Computed values

According to HISS, Ba5Zn4Ga (space group P4/mmm) has a calculated band-gap energy of 0.00 eV.
At the HSE12s level, Zr5MoRh4 (space group P4/mmm) shows a calculated band-gap energy of 0.00 eV.
In the lab, bulk TiS3 (P21/m) shows a band gap of 1.07 eV (optical absorption). At the HLE17 level, a 2D sheet of TiS3 (titanium trisulfide) (space group Cmcm) (number of layers: 3) shows a calculated band-gap energy of 0.61 eV.
At the DFT-HSE06 level, RbK5As2 (space group P3m1) shows a calculated band-gap energy of 0.62 eV.
According to rev-vdW-DF2, Hf5Pd3 (space group P4/mmm) has a calculated band-gap energy of 0.00 eV.
According to DFT-HSE06, the (110) surface of Nb2VMo (space group F-43m) (6.7 Å film) has a calculated band-gap energy of 0.00 eV.
At the HISS level, a 2D sheet of ordered GaTe0.25Se0.25S0.5 (space group Pm) (1-layer) shows a calculated band-gap energy of 2.60 eV.
According to HSEsol, Ag3 Pt2 Sc3 (space group P-62m) has a calculated band-gap energy of 0.00 eV.
At the DFT-PBEsol level, the ordered In0.5Al0.5P0.75As0.25(11-20) surface (space group P3m1) (d_slab = 4.0 Å) shows a calculated band-gap energy of 2.01 eV.
According to DFT-HSE06, the Hf1 In1 Sc2(110) surface (space group P4/mmm) (d_slab = 9.2 Å) has a calculated band-gap energy of 0.00 eV.
At the DFT-r2SCAN level, the full-Heusler Sr2AuBi(110) surface (d_slab = 5.6 Å) shows a calculated band-gap energy of 0.44 eV.
According to HISS, the ordered Sr0.75Ca0.25S(110) surface (space group P4/mmm) (d_slab = 14.7 Å) has a calculated band-gap energy of 3.95 eV.
At the r²SCAN+D3(BJ) level, the (10-10) surface of RuCuZn2 (space group R-3m) (7.7 Å film) shows a calculated band-gap energy of 0.00 eV.
At the DFT-HSE06 level, the (010) surface of BaSrCdAs2 (space group Cmc21) (8.7 Å film) shows a calculated band-gap energy of 1.20 eV.
At the DFT-HSE06 level, the Cu1 In2 Ni1 Pd1(11-20) surface (space group P3m1) (d_slab = 8.6 Å) shows a calculated band-gap energy of 0.00 eV.
According to HSEsol, the (001) surface of Zr3CoGe2 (space group Pnma) (10.4 Å film) has a calculated band-gap energy of 0.00 eV.